Calculated properties

FePdPt2 [Pmmm]; MACE-MPA-0 (machine-learned potential); bulk modulus K 219 GPa
trigonal Pd$_{2}$Te$_{2}$SeS [P3m1, trigonal], P3m1 site ordering, fraction of unlike pairs = 25%; PET-OMat-S (machine-learned potential) (remark: doubtful: it includes the strain energy of another functional's geometry); configurational energy relative to the ordered P3m1 structure containing 50% unlike pairs 28.82 meV/atom
zinc-blende SiGe [F$\bar{4}$3m, cubic], (001) in-plane biaxial strain of +1.5%; GFN1-xTB (tight binding); strain energy 3.603 meV/atom; average in-plane normal stress (+ tensile, − compressive) 1.630 GPa
trigonal LiMo$_{3}$Te$_{6}$ [P$\bar{3}$m1, trigonal]; vdW-DF-C09; formation energy per atom -0.13 eV/atom
monoclinic LaSc$_{4}$InN$_{6}$ [C2/m, monoclinic]; PET-OMAD-S (machine-learned potential) (remark: without LO-TO splitting); highest optical phonon frequency at Γ 604 cm⁻¹
alpha-SnSe, (100) in-plane biaxial strain of -0.8%; rev-vdW-DF2; V/N 27.0 Å3/atom [measured: unstrained SnSe (Fm-3m): volume = 27.27 Å³/atom (diffraction)]
rhombohedral LiAuF$_{6}$ [R$\bar{3}$, rhombohedral], (0001) in-plane biaxial strain of +1.6%; GW (G0W0 from PBE); calculated E$_{g}$^dir 5.480 eV
In$_{2}$GaSb$_{3}$Se$_{9}$, two-dimensional structure; LDA (remark: doubtful); effective mass of electrons 0.14 m_e